| Compound | Space group | Case | Theory | Remark | Result | experiment |
|---|---|---|---|---|---|---|
| gallium scandium oxide (Ga3ScO6) | Cm | (001) in-plane biaxial strain of -1.2% | MACE-MPA-0 (machine-learned potential) | - | average volume per atom 11.4 Å³/atom | - |
| perovskite-type ErRh3C | - | - | DFT (r2SCAN) | doubtful | D(E) averaged from about 0.2 eV below to about 0.2 eV above EF 0.222 states/eV per atom; spin polarization around the Fermi energy -38.16 % | - |
| L12 ScGa3 | Pm-3m | - | DFT (r2SCAN) | - | average volume per atom 17.0 Å³/atom | volume 17.17 Å³/atom (diffraction) |
| SrSc2B2O7 | R32 | - | DFT-LDA | - | formation energy per atom -3.38 eV/atom | - |
| ordered Ba0.5Sr0.5TiO3 | R3m | (0001) in-plane biaxial strain of +2% | DFT (PBEsol) | doubtful | low-frequency dielectric constant 98.8 | unstrained Ba0.5Sr0.5TiO3 (alloy, cubic, Pm-3m): static permittivity 1182 (ceramic, 298 K, at 1 kHz, grain size 0.28 um, loss tangent 1.31) |
| MoIrSi | F-43m | - | DFT (r2SCAN) | doubtful: it includes the strain energy of another functional's geometry | formation energy per atom -0.33 eV/atom | - |
| GaAlN2 | P3m1 | - | DFT (PBEsol) | - | harmonic average of the effective mass of holes over crystal directions 0.671 mₑ | - |
| Zr2CTl | P63/mmc | - | DFT (PBE) | - | D(E) averaged from about 0.2 eV below to about 0.2 eV above EF 0.307 states/eV per atom | - |
| TiSiO4 | P2 | - | LAK | doubtful | harmonic average of the effective mass of holes over crystal directions 2.232 mₑ | - |
| calcium hafnium oxide (CaHf2O5) | Cmcm | (001) in-plane biaxial strain of +1.5% | HSE06@PBE | - | calculated energy band gap 6.33 eV | - |
| lanthanum indium oxide (LaInO3) | R-3c | ε_[0001] = -2%, uniaxial | RPBE | - | calculated energy band gap 3.14 eV | - |
| ordered Ge2.5Si0.5N4 | Pm | -3.6% biaxial strain in (001), no Poisson relaxation | PET-OMat-S (machine-learned potential) | - | total energy per atom referenced to zero strain 46.61 meV per atom; average in-plane stress (tensile positive) -17.98 GPa | - |
| tungsten titanium vanadium oxide (W2TiVO8) | Immm | (001) in-plane biaxial strain of +1.2% | PET-OMat-S (machine-learned potential) | not the ground state; doubtful: it relaxed to a cell whose proportions differ from the given one's by over 8% | total energy per atom referenced to zero strain 5.107 meV per atom; average in-plane stress (tensile positive) 5.761 GPa | - |
| Co3PtGeSi3 | R3 | - | PET-OMat-S (machine-learned potential) | - | formation energy per atom -0.43 eV/atom | - |
| eta2-AlCu | - | (001) in-plane biaxial strain of +3% | DFT (r2SCAN) | - | D(E) averaged from about 0.2 eV below to about 0.2 eV above EF 0.198 states/eV per atom; average in-plane stress (tensile positive) 6.678 GPa | - |
| cubic perovskite CsCaCl3 | Pm-3m | +3% biaxial strain in the (110) plane | DFT (PBEsol) | - | wavenumber of the lowest-lying optical phonon at the Brillouin zone centre (negative if imaginary) 25.84 1/cm | - |
| niobium tungsten molybdenum carbide (NbW2Mo3C6) | P3m1 | ε_[11-20] = +3%, uniaxial | DFT (r2SCAN) | - | ⟨ε⊥⟩ -0.729 % | - |
| wurtzite InAs | P63mc | - | DFT (r2SCAN) | - | average volume per atom 28.5 Å³/atom | InAs (F-43m): volume 27.79 Å³/atom (diffraction) |
| SrCoNO2 | P4/mmm | - | DFT (PBEsol) | - | average volume per atom 11.0 Å³/atom | - |
| ordered W0.75Mo0.25S1.25Se0.75 | Cm | - | DFT-LDA | doubtful: it includes the strain energy of another functional's geometry | formation energy per atom -0.89 eV/atom | - |
| magnesium mercury sulfide (MgHg2S3) | Pmn21 | - | PET-OMAD-S (machine-learned potential) | - | Hill shear modulus 15.34 GPa; isotropic Young's modulus in the Voigt–Reuss–Hill (VRH) scheme 42.23 GPa; νH 0.376; polycrystalline longitudinal sound velocity 3.607 km s⁻¹; shear sound speed (polycrystalline) 1.607 km s⁻¹; θD^el 186.4 K | - |
| strontium copper indium oxide (Sr2Cu3InO7) | Pmmm | P = 2 GPa | DFT (PBE) | - | D(E) averaged from about 0.4 eV below to about 0.4 eV above EF 0.259 states/eV per atom | - |
| Ag3Sb | Pmm2 | -0.5% biaxial strain in the (001) plane | DFT (PBEsol) | doubtful | total energy per atom referenced to zero strain 0.367 meV per atom | - |
| TaAsO | P21/c | - | DFT-LDA | doubtful: it includes the strain energy of another functional's geometry | formation energy per atom -1.46 eV/atom | - |
| ordered ZnTe0.5Se0.5 | P-4m2 | (100) in-plane biaxial strain of -0.5% | RPBE | - | average volume per atom 28.3 Å³/atom | - |
| AgCuMn2As2 | Pm | - | DFT (PBE) | - | formation energy per atom 0.00 eV/atom | - |
| Cd4Hg2SeS5 | P3m1 | - | DFT-LDA | - | average volume per atom 24.9 Å³/atom | - |
| zirconium tungsten silicide (ZrWSi2) | Pmmm | - | optB88-vdW | doubtful: it includes the strain energy of another functional's geometry | formation energy per atom -0.05 eV/atom | - |
| CaSc2ZrO6 | P21/c | - | MACE-MPA-0 (machine-learned potential) | - | K0 106 GPa | - |
| Re3Cr3Pt2 | Amm2 | - | WC | doubtful: it includes the strain energy of another functional's geometry | formation energy per atom -0.11 eV/atom | - |
| Si2Sb2O | Cmc21 | - | DFT (PBEsol) | - | formation energy per atom -0.48 eV/atom | - |
| Li2MnNbO4 | Imma | +0.75% biaxial strain in the (010) plane | MACE-MPA-0 (machine-learned potential) | - | total energy per atom referenced to zero strain 0.684 meV per atom; average in-plane stress (tensile positive) 1.380 GPa | - |